Simulation summary

Within r²SCAN, Co3Fe3Pt2 (Amm2, no. 38) is found to have a mean atomic volume of 13 Å³/atom.
Within r²SCAN, InN6Ta3 (C2/m, no. 12) is found to have a mean atomic volume of 13 Å³/atom.
HNOSi (P-62c, no. 190) was studied in r²SCAN+rVV10, where its mean atomic volume equals 12 Å³/atom.
manganese(II) oxide (MnO) (P2_1/c, no. 14) was studied in r²SCAN+U, where its mean atomic volume equals 14 Å³/atom. In experiments on MnO (Fm-3m), the volume is 10.98 Å³/atom (diffraction).
F7InPd2 (C222_1, no. 20) was studied in r²SCAN, where its mean atomic volume equals 14 Å³/atom.
Within r²SCAN, PbSi6 (P-3m1) is found to have a mean atomic volume of 22 Å³/atom.
Within r²SCAN+rVV10, NbSn2Te6 (P1, no. 1) is found to have a mean atomic volume of 30 Å³/atom.
Within r²SCAN, HfMg3O5 (P2/c, no. 13) (spin polarization neglected) is found to have a mean atomic volume of 11 Å³/atom.
Within r²SCAN+rVV10, Ag2SiSe3 (Cmc21) (no spin) is found to have a mean atomic volume of 24 Å³/atom.
Within r²SCAN+rVV10, CuPt4Sb3 (P1, no. 1) is found to have a mean atomic volume of 19 Å³/atom.
Within r²SCAN+rVV10, BFeSe3 (Pmm2, no. 25) is found to have a mean atomic volume of 19 Å³/atom.
N4Ti3V (I4/mmm, no. 139) was studied in r²SCAN, where its mean atomic volume equals 9 Å³/atom.
Fe6SbSr (C2/m, no. 12) was studied in r²SCAN, where its mean atomic volume equals 18 Å³/atom.
Within r²SCAN+rVV10, Bi2P3Sb3 (P-1, no. 2) is found to have a mean atomic volume of 28 Å³/atom.
GeSb2Se5 (P2_1/m, no. 11) (spin polarization neglected) was studied in r²SCAN+rVV10, where its mean atomic volume equals 28 Å³/atom.
Within r²SCAN, Hf2O6Pd (P2_1/c, no. 14) is found to have a mean atomic volume of 11 Å³/atom.
Cu4O21Sr7Tc6 (P2/c, no. 13) was studied in r²SCAN+U, where its mean atomic volume equals 13 Å³/atom.
H8Mg2W (I-42m, no. 121) was studied in r²SCANh, where its mean atomic volume equals 9 Å³/atom.
MgN2Ta (P6_3/mmc, no. 194) was studied in r²SCAN, where its mean atomic volume equals 10 Å³/atom.
Ca2H6Os (Fm-3m, no. 225) was studied in r²SCAN, where its mean atomic volume equals 10 Å³/atom.
Sr2NiGa5Si (Ama2) was studied in r²SCAN, where its mean atomic volume equals 21 Å³/atom.
Within r²SCAN, Ba3MoS6 (C2, no. 5) is found to have a mean atomic volume of 28 Å³/atom.
Ge2O6Ta (C2/c, no. 15) was studied in r²SCAN, where its mean atomic volume equals 11 Å³/atom.
BeIn2O4 (Pnma, no. 62) (spin polarization neglected) was studied in r²SCAN+U, where its mean atomic volume equals 11 Å³/atom.